Simulation summary

| Formula | Space group | System | Method | Remark | Result | measured |
|---|---|---|---|---|---|---|
| ordered Ta0.875Nb0.125 | I4/mmm, No. 139 | Zr atom occupying a Ta lattice site (site 1 of 3), 7.14% Zr doping | PBEsol | - | density of states within about 0.4 eV of the Fermi energy 1.368 states/eV per atom | - |
| MgLaNO | Pmc21 | - | vdW-DF2 | doubtful | hole eff. mass (directional harmonic avg.) 1.234 m_e | - |
| zinc-blende BP | F-43m | Br substituting for P, 1 in 27 | PBEsol | doubtful | net μ_spin per cell 0.212 Bohr magnetons; maximum local spin moment 0.007 Bohr magnetons | - |
| Cd4S2SeTe | Amm2 | - | PET-OMat-S (machine-learned potential) | - | ΔEf -0.57 eV/atom | - |
| BaPt4In6 | P-6m2 | neutral In vacancy (11-fold site), 33-atom cell | HSE06 | - | density of states within about 0.4 eV of the Fermi energy 0.325 states/eV per atom | - |
| Au2Ag12In5 | C2/m, No. 12 | - | PBEsol | - | bulk modulus B0 98 GPa | - |
| Na2PdCl6 | R-3 | sheet, 2 layers | rVV10 | - | cleaving energy 0.29 J m⁻² | - |
| 1T-vanadium(IV) sulfide | - | Ti atom occupying a vanadium lattice site, site fraction 1/9 | rVV10 | - | density of states within about 0.4 eV of the Fermi energy 0.597 states/eV per atom; spin polarization around the Fermi energy 20.08 %; net μ_spin per cell 5.631 Bohr magnetons; maximum local spin moment 0.690 Bohr magnetons | - |
| ordered ScTe0.5S0.5 | P6_3/mmc, No. 194 | neutral vacancy on the S sublattice, 32-atom cell, μi = μi(pure element) | r2SCAN | - | energy of formation 5.23 eV | - |
| CsRb2YI6 | R3, No. 146 | Br atom occupying an I lattice site (site 1 of 2), site fraction 1/18 | r²SCAN+D3(BJ)-ATM | doubtful: it includes the strain energy of another functional's geometry | ΔE_sub -0.61 eV | - |
| Hf6Zn5CoN2 | Ima2, No. 46 | intermediate defect pair | r2SCAN | - | shortest Co–Co distance 4.277 Å | - |
| Hf2Ni2Au | P4/mbm, No. 127 | - | SCAN+rVV10 | - | calculated energy band gap 0.00 eV | - |
| zinc-blende HgSe | F-43m | - | HSE06 | - | cell volume per atom 29.6 Å³/atom | volume = 28.07 Å³/atom (diffraction) |
| SrPdAuGa2 | Cmme | - | r2SCAN | doubtful: this method may have relaxed the cell to another structure than the given one | density of states within about 0.4 eV of the Fermi energy 0.457 states/eV per atom | - |
| Sr4Ir4Ga2SiGe | I4mm, No. 107 | - | PBEsol | - | cell volume per atom 22.6 Å³/atom | - |
| Cd3HgZn2S6 | P3m1 | Al substituting for Cd (site 1 of 3), 1 in 12 | r²SCAN+D4 | - | ΔE_sub -0.01 eV | - |
| MgHgO2 | C2/c | (001) surface, 8.0 Å film | LDA | - | E_vac − E_CBM 3.88 eV | - |
| barium metatitanate (BaTiO3) | Pm, No. 6 | neutral vacancy on the Ba sublattice, 30-atom cell, μi = μi(pure element) | SevenNet-l3i5 (machine-learned potential) | - | energy of formation 8.46 eV | - |
| Pt2Pd5 | C2/m, No. 12 | - | r2SCAN | - | density of states within about 0.4 eV of the Fermi energy 1.603 states/eV per atom | - |
| ZrWMoS6 | - | neutral S vacancy (next to 1 Mo and 2 Zr) in a sheet, 27-atom cell, from the pure elements | r2SCAN | - | energy of formation 2.56 eV | - |
| CaCo4P2 | P42/mnm | neutral Co vacancy, 28-atom cell | PBEsol+DMFT | doubtful: the result may owe much to the strain of another method's geometry | largest local d moment surviving at long times in the paramagnet 0.470 Bohr magnetons; instantaneous d-shell moment (maximum over sites) 1.483 Bohr magnetons | - |
| lanthanum diselenide (LaSe2) | P2_1/c, No. 14 | (001) face, 8.4 Å thick film | LDA | - | calculated energy band gap 1.45 eV | LaSe2 (P21/c): band gap = 1.06 eV (film, optical transmission) |
| RbLiCrO4 | P63 | Hg substituting for Li, 1 in 6 | DD-r²SCANH | - | calculated largest gap near EF 2.943 eV; calculated HOMO-LUMO energy gap ΔEHL 2.919 eV; net μ_spin per cell 1 Bohr magnetons; maximum local spin moment 0.207 Bohr magnetons | - |
| BaMg6Ag2 | P4/mmm, No. 123 | neutral Mg on the Ag site, 36-atom supercell | optB88-vdW | - | density of states within about 0.4 eV of the Fermi energy 0.514 states/eV per atom | - |